Ta4Ru2NiAl9 (P4mm) by optB86b-vdW -> density of states within about 0.4 eV of the Fermi level 0.680 states/eV per atom
orthorhombic WP, [001]–[100] shear strain: +3.6% by r2SCAN -> theoretical band gap 0.00 eV; vs lab value: unstrained WP (Pnma): band gap = 0 eV (a metal, no gap)
ScNbMnFe (P-43m) by PBEsol+DMFT -> largest lasting moment of a d shell in the paramagnet 0.496 μB, largest instantaneous moment of a d shell 1.932 μB, mass enhancement of the quasiparticles 1.420
Rb3OsS4 (I4/mmm, #139) by SCAN+rVV10 -> density of states within about 0.2 eV of the Fermi level 0.459 states/eV per atom, spin polarisation near the Fermi level 59.53 %, largest spin moment on one atom 0.790 μB
In5GaSb6 (P3m1), at 4 GPa by PBEsol -> volume 30.9 Å³ per atom
Na2PtC6N6 (P-31m, #162) by SCAN -> electron effective mass 3.45 electron masses
Sn2ZnN (P63/mmc) by PBEsol -> shear modulus (Hill average) 22.18 GPa, Young's modulus (Hill average) 59.89 GPa, elastic constant C11 98.90 GPa, elastic constant C12 63.69 GPa, elastic constant C13 50.25 GPa, elastic constant C33 81.59 GPa
In2AlSb3 (I4/mmm, #139) by revTPSS -> density of states within about 0.2 eV of the Fermi level 0.585 states/eV per atom
InMnGaCl6 (P312, #149), AFM, alternating (10-11) planes by r2SCANh -> theoretical band gap 2.95 eV
ScAgCu2F8 (I-4), +2.4% biaxial strain in the (001) plane by r2SCAN -> largest spin moment on one atom 0.768 μB, energy relative to the unstrained cell 7.010 meV/atom, mean in-plane stress, positive in tension 3.843 GPa
Ir7In (Fm-3m, #225) by LDA -> formation energy 0.04 eV per atom
TaCo6Cu (P4/mmm, #123), +2% [001] uniaxial strain by EAM (force field) -> energy relative to the unstrained cell 1.594 meV/atom, uniaxial stress, positive in tension 2.190 GPa